{"compound": "Li4V3Zn3O12", "space_group": "F222", "method": "r²SCAN", "largest spin moment on one atom [μB]": 0.860}
{"compound": "rhombohedral Mn4SrO8", "space_group": "R-3m, #166", "method": "WC", "density of states within about 0.4 eV of the Fermi level [states/eV per atom]": 0.391, "spin polarisation near the Fermi level [%]": -98.83, "largest spin moment on one atom [μB]": 2.348}
{"compound": "tetragonal TiSnBa2O6", "space_group": "P4mm, #99", "system": "[001]–[100] shear strain: +3%", "method": "r²SCAN", "remark": "doubtful", "hole mass (harmonic mean over directions) [m_e]": 1.163}
{"compound": "tetragonal HgNiGe4", "space_group": "P4/mmm, #123", "system": "6 GPa", "method": "GGA-PBE", "density of states within about 0.2 eV of the Fermi level [states/eV per atom]": 0.509}
{"compound": "orthorhombic InSc2N3", "space_group": "Immm, #71", "system": "uniaxial [100] strain of -3.6%, laterally clamped", "method": "LDA", "hole mass (harmonic mean over directions) [m_e]": 0.537, "energy relative to the unstrained cell [meV/atom]": 21.17, "uniaxial stress, positive in tension [GPa]": -17.18}
{"compound": "monoclinic WHfO5", "space_group": "Pm, #6", "system": "[010]–[001] shear strain: +1.2%", "method": "r²SCAN", "hole mass (harmonic mean over directions) [m_e]": 2.216, "energy relative to the unstrained cell [meV/atom]": 0.069, "shear stress [GPa]": 0.531}
{"compound": "L11 CuNi", "method": "TPSS", "remark": "doubtful", "density of states within about 0.2 eV of the Fermi level [states/eV per atom]": 0.805, "spin polarisation near the Fermi level [%]": -22.04}
{"compound": "SrPbTi2O6", "space_group": "Pmm2", "system": "+2.4% biaxial strain in the (100) plane, other dimensions held", "method": "GGA-PBE", "computed smallest direct gap [eV]": 2.104}
{"compound": "double perovskite BiNaCs2I6", "system": "+1.5% (111) biaxial strain", "method": "HSE06@PBE", "computed smallest direct gap [eV]": 3.153}
{"compound": "α-trisilicon tetranitride", "system": "+3% (0001) biaxial strain", "method": "GFN1-xTB (tight binding)", "remark": "doubtful", "hole mass (harmonic mean over directions) [m_e]": 2.592}
{"compound": "LuSi2TaO8", "space_group": "I-4", "method": "GGA-PBE", "lattice constant a [Å]": 4.743, "lattice constant c [Å]": 10.60, "density [g/cm³]": 7.519, "mean distance to the nearest neighbour [Å]": 1.745}
{"compound": "tetragonal ScLaN2", "space_group": "P4/mmm, #123", "method": "AM05", "volume [Å³ per atom]": 15.2}
{"compound": "tetragonal Hf2GeSiO8", "space_group": "I-4, #82", "system": "(100) biaxial strain, ε_∥ = +2%, ε_⊥ = 0", "method": "GGA-PBE", "hole mass (harmonic mean over directions) [m_e]": 1.473, "mean in-plane stress, positive in tension [GPa]": 9.028}
{"compound": "tetragonal AlGaSb2", "space_group": "P-4m2, #115", "method": "GGA-PBEsol", "computed band gap [eV]": 0.29}
{"compound": "monoclinic Y2La2N3F3", "space_group": "Pm, #6", "system": "uniaxial [001] strain of +1.6%, laterally clamped", "method": "GGA-PBE", "hole mass (harmonic mean over directions) [m_e]": 1.296, "energy relative to the unstrained cell [meV/atom]": 1.608, "uniaxial stress, positive in tension [GPa]": 2.150}
{"compound": "B1 carborundum", "system": "uniaxial [111] strain of +3.6%, laterally clamped", "method": "GGA-PBEsol", "lowest optical phonon at the zone centre (negative if imaginary) [cm⁻¹]": 375.8}
{"compound": "monoclinic SnSi11", "space_group": "Cm, #8", "system": "4 GPa", "method": "r²SCAN", "computed band gap [eV]": 0.17}
{"compound": "cubic SnNiSe", "space_group": "P2_13, #198", "method": "MACE-MPA-0 (machine-learned potential)", "shear modulus (Hill average) [GPa]": 37.82, "Young's modulus (Hill average) [GPa]": 99.40, "elastic constant C11 [GPa]": 140.7, "elastic constant C12 [GPa]": 63.33, "elastic constant C44 [GPa]": 37.27, "Poisson's ratio (Hill average)": 0.314}
{"compound": "monoclinic Al5GaN6", "space_group": "Cm, #8", "method": "r²SCAN", "computed band gap [eV]": 4.25}
{"compound": "hexagonal MoWSe4", "space_group": "P-6m2, #187", "method": "r2SCAN+D3(BJ)", "volume [Å³ per atom]": 20.5}
{"compound": "trigonal Co2Ru", "space_group": "P-3m1, #164", "method": "GGA-PBE", "remark": "not the ground state", "density of states within about 0.2 eV of the Fermi level [states/eV per atom]": 1.392, "mean Fermi velocity [10⁵ m/s]": 3.335, "spin polarisation near the Fermi level [%]": -25.57, "largest spin moment on one atom [μB]": 1.518}
{"compound": "cubic InNiLi2", "space_group": "F-43m, #216", "system": "keeping the Li2PdIn lattice", "method": "GGA-PBEsol", "remark": "without LO-TO splitting", "highest zone-center phonon frequency [cm⁻¹]": 373}
{"compound": "monoclinic HgZnRb4Cl8", "space_group": "Pm, #6", "method": "r²SCAN", "remark": "doubtful", "hole mass (harmonic mean over directions) [m_e]": 1.369}
{"compound": "orthorhombic ZnCdGe4O10", "space_group": "Amm2, #38", "method": "MACE-MPA-0 (machine-learned potential)", "remark": "without LO-TO splitting", "highest zone-center phonon frequency [cm⁻¹]": 752}
{"compound": "rhombohedral NbTaC2", "space_group": "R-3m, #166", "method": "GGA-PBE", "volume [Å³ per atom]": 11.2}
{"compound": "LaAlO3", "space_group": "Imma", "method": "GGA-PBEsol", "bulk modulus [GPa]": 196, "experiment": "LaAlO3 (R-3c): bulk modulus 190 GPa"}
{"compound": "trigonal VTaC", "space_group": "P3m1, #156", "method": "optB88-vdW", "remark": "doubtful: it includes the strain energy of another functional's geometry", "formation energy [eV per atom]": -0.57}
{"compound": "trigonal lanthanum scandium oxide", "space_group": "P3m1, #156", "method": "RPBE", "computed band gap [eV]": 3.46, "experiment": "LaScO3 (Pnma): band gap 6.0 eV (onset of optical conductivity)"}
{"compound": "orthorhombic stannous oxide", "space_group": "Cmc2_1, #36", "system": "6 GPa", "method": "LDA", "computed band gap [eV]": 0.85, "experiment": "SnO (P4/nmm) at ambient pressure: band gap 0.7 eV (indirect, optical absorption)"}
{"compound": "monoclinic GeSi2N4", "space_group": "P2_1/m, #11", "system": "(001) biaxial strain, ε_∥ = +3%, ε_⊥ = 0", "method": "GGA-PBEsol", "computed band gap [eV]": 3.02}
{"compound": "ferroelectric orthorhombic hafnium dioxide", "system": "(001) biaxial strain, ε_∥ = +1.5%, ε_⊥ = 0", "method": "PET-OMAD-S (machine-learned potential)", "energy relative to the unstrained cell [meV/atom]": 7.896, "mean in-plane stress, positive in tension [GPa]": 7.371}
{"compound": "trigonal W3SnS7Se", "space_group": "P3m1, #156", "method": "rev-vdW-DF2", "remark": "doubtful: the gap is so narrow that the bands may be crossed or inverted", "computed smallest direct gap [eV]": 0.967}